Crystal & Symmetry & Case & Functional & Volume [Å³ per atom] & experiment \\
\hline
ordered Sn0.25Si0.25Ge0.5 & P-4m2 & - & GGA-PBEsol & 24.6 & - \\
NaPO3 & R-3c & -3% biaxial strain in the (0001) plane & SevenNet-0 (machine-learned potential) & 14.1 & unstrained NaPO3 (P21/c): volume 13.12 Å³/atom (diffraction) \\